Simulation summary

When hexagonal BN [#187] is calculated with PBEsol, the volumetric mass density is 3.555 g cm⁻³, the avg. NN distance r_NN is 1.801 Å, the length of lattice vector a is 2.456 Å, the lattice parameter c is 2.219 Å and the minimum distance from B to any other atom is 1.801 Å. Experiment gives BN (phase not stated) a density of 2.3 g/cm³ (ceramic, 298 K). We ran PBEsol on Al7N2P3As2 [Imm2] (+2% uniaxial strain along [001]) and found that its atomic volume is 17.6 Å3/atom. We ran GW (G0W0 from PBE) on trigonal Cl3K2Na [#164] (+2.4% biaxial strain in the (0001) plane, other dimensions held) and found that its theoretical E_gap is 7.71 eV. We ran PBE+D3(BJ) on trigonal Se and found that its theoretical E_g^dir is 0.484 eV. As measured, it has a smallest direct gap of 1.95 eV (at an unstated temperature). We ran PBE on PtPd5Ge2Si [Pm] and found that its formation energy from the elements is -0.55 eV/atom. We ran MACE-MPA-0 (machine-learned potential) on orthorhombic CoGe [#62] and found that its atomic volume is 13.2 Å3/atom. We ran PBE on monoclinic C4N2Nb3Ta3 [#6] and found that its length of lattice vector a is 5.390 Å, its lattice constant b is 2.963 Å, its lattice parameter c is 9.035 Å, its volumetric mass density is 10.33 g cm⁻³, its avg. NN distance r_NN is 2.124 Å and its β (conventional cell) is 90.01 °. We ran PBEsol on rock-salt PbS and found that its Hill shear modulus is 33.18 GPa, its polycrystalline Young's modulus (Hill) is 84.12 GPa, its C11 is 149.6 GPa, its C12 is 15.73 GPa, its C44 is 19.88 GPa and its Hill-averaged Poisson ratio is 0.268. In the lab, PbS (Fm-3m) shows a shear modulus of 31.9 GPa (295 K, Voigt-Reuss-Hill average of measured elastic constants), a Young's modulus of 84 GPa (cubic, 293 K, polycrystal average from single-crystal data), a C11 of 126 GPa (cubic, single crystal, 298 K), a C12 of 29.8 GPa (cubic), a C44 of 24.8 GPa (300 K) and a Poisson's ratio of 0.28 (300 K, ultrasonic pulse-echo). When Y4OsCo6Sn6 [Im-3m] is calculated with PBE, the length of lattice vector a is 8.583 Å. When cubic IrSi [#221] (on the lattice of CoSi) is calculated with SevenNet-0 (machine-learned potential) (remark: without LO-TO splitting), the highest Γ-point phonon frequency is 334 cm-1. When Li2Te [Fm-3m] (at 4 GPa) is calculated with PBE, the atomic volume is 20.4 Å3/atom. As measured, Li2Te (Fm-3m) at ambient pressure has a volume of 22.93 Å³/atom (diffraction). We ran GFN1-xTB (tight binding) on tetragonal CSi14Sn [#111] and found that its Hill shear modulus is 46.81 GPa, its polycrystalline Young's modulus (Hill) is 120.5 GPa, its C11 is 140.2 GPa, its C12 is 70.91 GPa, its C13 is 72.23 GPa and its C33 is 136.9 GPa. When an ultrathin sheet of MoSSe (-1.5% uniaxial strain in its plane, at right angles to a shortest lattice vector) is calculated with PBE, the electron band mass is 0.54 m₀. We ran PBE on monoclinic As4FeMn3 [#6] and found that its magnetization M is 0.69 μB/atom. When Pt2BeSi [Fm-3m] is calculated with optB88-vdW, the theoretical E_gap is 0.00 eV. When trigonal AlInSb2 [#156] (P3m1 order with 33% unlike pairs) is calculated with PBEsol, the length of lattice vector a is 4.486 Å, the lattice parameter c is 21.96 Å, the volumetric mass density is 5.017 g cm⁻³ and the avg. NN distance r_NN is 2.714 Å. When Sr2HfSnO6 [P4/m] (at 12 GPa) is calculated with mBJ, the theoretical E_gap is 5.56 eV. When Y2ScInN4 [R3m] (at 4 GPa) is calculated with PBEsol, the relative volume change is -2.088 %. We ran r²SCAN+D3(BJ) on hexagonal IPTa [#187] (P-6m2 order with 30% unlike pairs) and found that its DOS near E_F (about ±0.4 eV) is 0.598 states/eV per atom. When monoclinic CSi4Sn [#8] is calculated with PBE, the atomic volume is 20.0 Å3/atom. We ran HSE06 on B1 NdTe and found that its maximum site-projected spin moment is 3.019 μ_B. Experimentally, it has an ordered moment of 1.1 μB (cubic, for Nd, 4.2 K). When chlorargyrite (AgCl) (at 1 GPa) is calculated with r²SCAN+D3(BJ), the hole effective mass m_h* harmonically averaged over directions is 0.675 m₀. We ran PBE on tetragonal HgNa2O2 [#139] (+2.4% biaxial strain in the (001) plane, other dimensions held) and found that its static dielectric constant κ is 8.2. When HfZrO4 [Cmmm] (-1% biaxial strain in the (001) plane) is calculated with PBEsol (remark: without LO-TO splitting), the highest Γ-point phonon frequency is 802 cm-1. When chalcopyrite As2CdSi is calculated with PBEsol (remark: doubtful: the k-mesh, or the interpolation on it, may be too coarse), the average electronic part of the relative permittivity is 14.18. When it is measured, the electronic permittivity is 11.6 (in the basal plane). We ran optB88-vdW on alpha-AlF3 [#167] and found that its theoretical E_g^dir is 7.851 eV. When it is measured, the band gap is 11.0 eV (approximate value). We ran MACE-MPA-0 (machine-learned potential) on monoclinic GeSi [#8] (-0.8% biaxial strain in the (010) plane) and found that its ΔE vs. the undeformed cell is 1.438 meV per atom and its average in-plane stress (tensile positive) is -1.338 GPa. We ran PBEsol on monoclinic Al2NbO8Ta [#8] (+2.4% biaxial strain in the (001) plane) and found that its atomic volume is 12.2 Å3/atom. We ran PET-OMAD-S (machine-learned potential) on beta-GaN (at 4.5 GPa) and found that its atomic volume is 11.1 Å3/atom. As measured, GaN (P63mc) at ambient pressure has a volume of 11.52 Å³/atom (diffraction). We ran PBE on rhombohedral Fe2O3 [#167] (-3% uniaxial strain along [0001]) and found that its length of lattice vector a is 4.838 Å, its lattice parameter c is 12.92 Å, its volumetric mass density is 6.075 g cm⁻³, its avg. NN distance r_NN is 1.895 Å, its shortest Fe–neighbor distance in the first coordination shell is 1.895 Å and its distance from Fe to its farthest first-shell neighbor is 1.961 Å. In the lab, unstrained Fe2O3 (haematite, R-3c) shows a density of 5.3 g/cm³ (specific gravity). In the lab, unstrained Fe2O3 (hematite, R-3c) shows a = 5.04, c = 13.76 Å. When zinc-blende OZn is calculated with LDA, the bulk elastic modulus is 163 GPa. Measurements on OZn (zincite, P63mc) find a bulk modulus of 139.4 GPa (polycrystal, 298 K, adiabatic, 99% dense, ultrasonic interferometry). We ran PBE+U on hexagonal AsGdMg3P2 [#194] and found that its magnetization M is 1.00 μB/atom.